First-principles data

When ordered Rb0.5K0.5AuSe0.5S0.5 (space group Amm2) ((001) plane strained biaxially by +1%) is calculated with r²SCAN, the lattice parameter a is 6.788 Å, the lattice constant b is 6.678 Å, the unit-cell parameter c is 8.144 Å, the calculated density is 5.663 g/cm^3, the mean nearest-neighbor separation is 2.695 Å and the smallest first-neighbour distance of sulfur is 2.318 Å.
We ran r²SCAN on TlGaCl2F4 (space group C2/m) and found that its theoretical band gap is 1.64 eV.
When Li (space group Im-3m) is calculated with SevenNet-l3i5 (machine-learned potential), the volume is 20.1 A^3/atom. In the lab, it shows a volume of 21.61 Å³/atom (293 K, diffraction).
We ran PBEsol on Sn6S5Se (space group P-3m1) and found that its enthalpy of formation is -0.47 eV/atom.
When WRu3Al2 (space group P4/mmm) ((100) plane strained biaxially by +2%) is calculated with PET-OMat-S (machine-learned potential) (remark: without LO-TO splitting), the highest Γ-point phonon frequency is 331 1/cm.
When Hf3Ti2In (space group Cmmm) (at 6 gigapascals) is calculated with r²SCAN, the volume is 19.4 A^3/atom.
We ran r²SCAN on MgSc2Se (space group R-3m) (remark: without LO-TO splitting) and found that its highest Γ-point phonon frequency is 273 1/cm.
When Li2Al2SSe3 (space group C2) is calculated with PET-OMAD-S (machine-learned potential), the enthalpy of formation is -1.11 eV/atom.
When La2Rh3Ge (space group R-3m) is calculated with rSCAN, the density of states N(E) averaged over approximately EF ± 0.2 eV is 0.478 states/eV per atom.
We ran PBEsol on Cs2AuCuSe2 (space group C2/m) and found that its lowest optical phonon frequency at Γ (imaginary shown as negative) is 22.99 1/cm, its ε∞ (isotropic average) is 4.916 and its isotropically averaged refractive index n(λ → ∞) is 2.217.
When ordered Mg0.5Cd0.25Zn0.25O (space group I-42m) (+2.4% (001) biaxial strain, out-of-plane dimension fixed) is calculated with rev-vdW-DF2, the strain energy Es is 10.72 meV/atom and the direction-averaged in-plane stress σip (positive for tension) is 5.454 GPa.
When Rb3LuBrCl5 (space group P1) is calculated with PBEsol, the static dielectric constant κ is 6.8.